Calculated properties

formula	space group	system	theory	remark	top zone-centre optical mode [cm^-1]	experiment
MoSeTe	P-6m2	-	PBE+D3(BJ)	without LO-TO splitting	336	-
wurtzite GaAs	P63mc	-0.75% biaxial strain in the (0001) plane	RPBE	without LO-TO splitting	251	GaAs (P63mc): highest zone-centre phonon = 267 cm⁻¹ (nanostructure, Raman scattering at room temperature)
TaRu	P4/mmm	-	PW91	without LO-TO splitting	144	-
Cd$_{4}$S$_{3}$Te	P3m1	-	DFT (r2SCAN)	without LO-TO splitting	291	-
L12 NbCo3	Pm-3m	-3% biaxial strain in the (001) plane	DFT (PBE)	without LO-TO splitting	279	-
Hg$_{2}$BrI	I4mm	(110)-plane biaxial strain: +2%	DFT (PBEsol)	without LO-TO splitting	186	-
alpha-LiAlO2	R-3m	+0.5% biaxial strain in the (0001) plane	DFT (PBEsol)	without LO-TO splitting	708	-
hcp Rh	P6$_{3}$/mmc	-	revPBE	without LO-TO splitting	231	-
SrAlSn	P6$_{3}$/mmc	using the SrGaSn cell parameters	DFT (PBEsol)	without LO-TO splitting	298	-
B2 MgY	Pm$\bar{3}$m	-	DFT (PBEsol)	without LO-TO splitting	229	-
cuprite Cu$_{2}$O	-	+3% [111] uniaxial strain	DFT (PBE)	without LO-TO splitting	617	unstrained Cu2O (Pn-3m): highest zone-centre phonon = 79 meV (Γ4- (Γ15-) mode)
Ta$_{2}$Se$_{5}$	Cmmm	-	DFT (PBEsol)	without LO-TO splitting	252	-
CdSnPSb	R3m	-	PBE+D3(BJ)	without LO-TO splitting	303	-
Au$_{4}$In$_{7}$Sn	P$\bar{4}$3m	-	DFT (LDA)	without LO-TO splitting	168	-
Pt$_{2}$Rh	P$\bar{3}$m1	-	SevenNet-l3i5 (machine-learned potential)	without LO-TO splitting	176	-
KScHf2O6	I-42m	-	DFT (PBEsol)	without LO-TO splitting	812	-
CdZnSeTe	Pmm2	(100)-plane biaxial strain: -1.6%	SevenNet-l3i5+D3(BJ) (machine-learned potential)	without LO-TO splitting	199	-
NaCrWS$_{4}$	P2/m	-	MACE-MPA-0 (machine-learned potential)	without LO-TO splitting	349	-
cubic CsPbF3	Pm-3m	-	PET-OMAD-S (machine-learned potential)	without LO-TO splitting	181	-
CdBeSeTe	P3m1	-	DFT (PBE)	without LO-TO splitting	485	-
Hf$_{4}$Ta$_{2}$CN$_{5}$	P$\bar{3}$m1	-	PET-OMAD-S (machine-learned potential)	without LO-TO splitting	682	-
YSc2AlN4	Cm	-	PET-MAD-S 1.6 (machine-learned potential)	without LO-TO splitting	704	-
CdSiP$_{2}$	I$\bar{4}$2d	using the CdSiAs$_{2}$ cell parameters	DFT (r2SCAN)	without LO-TO splitting	404	-
CdHg2Te3	Cm	-	Stillinger-Weber (force field)	without LO-TO splitting	193	-